Simulation summary

We ran rev-vdW-DF2 on PbSeO3 (space group P21/m) and found that its cell length a is 4.522 Å, its lattice constant b is 5.563 Å, its lattice parameter c is 6.615 Å, its theoretical density is 6.959 g/cm^3, its average distance from each atom to its closest neighbor is 1.892 Å and its conventional unit cell angle β is 106.6 deg. In experiments on it, a = 4.544, b = 5.514, c = 6.634 Å (single crystal, single-crystal X-ray diffraction, on the paper's own axes) and the density is 7 g/cm³ (monoclinic, 298 K).

When monoclinic Pt4Ni3 (space group Cm) is calculated with DFT-PBEsol, the cell length a is 11.40 Å, the lattice constant b is 2.691 Å, the lattice parameter c is 6.487 Å and the conventional unit cell angle β is 110.9 deg.

We ran DFT-PBE on Mg substituting for Al (next to 4 As) in In3Al2As4Sb (space group Cm) (1 in 6) and found that its cell length a is 7.440 Å, its lattice constant b is 4.300 Å, its lattice parameter c is 17.97 Å, its mean distance between the dopant and its 4 nearest neighbours is 2.657 Å and its relative variation of the volume per atom is 0.316 %.

We ran DFT-PBE on a substitutional zinc impurity at the aluminum site (Zn_Al) (4-fold site) in trigonal CaInAl2As (space group P3m1) (substitution level 1/12) and found that its cell length a is 4.349 Å, its lattice parameter c is 7.484 Å, its mean distance between the dopant and its 4 nearest neighbours is 2.708 Å and its relative variation of the volume per atom is -0.231 %.

When a substitutional cadmium impurity at the gallium site (Cd_Ga) in trigonal Sc2GaN3 (space group P-3m1) (substitution level 1/4) is calculated with DFT-PBEsol, the cell length a is 3.163 Å, the lattice parameter c is 7.552 Å, the mean distance between the dopant and its 6 nearest neighbours is 2.290 Å and the relative variation of the volume per atom is 2.936 %.

We ran DFT-PBEsol on orthorhombic WRuO4 (space group Cmmm) and found that its cell length a is 6.767 Å, its lattice constant b is 6.843 Å, its lattice parameter c is 2.784 Å, its theoretical density is 8.987 g/cm^3, its average distance from each atom to its closest neighbor is 1.959 Å and its shortest nearest-neighbor distance is 1.927 Å.

We ran DFT-PBEsol on zinc-blende CdS (space group F-43m) (remark: doubtful) and found that its cell length a is 5.833 Å. When it is measured, a = 5.818 Å (β (cubic)).

We ran DFT-PBE on Al6As5Sb (space group P3m1) and found that its cell length a is 4.113 Å and its lattice parameter c is 20.15 Å.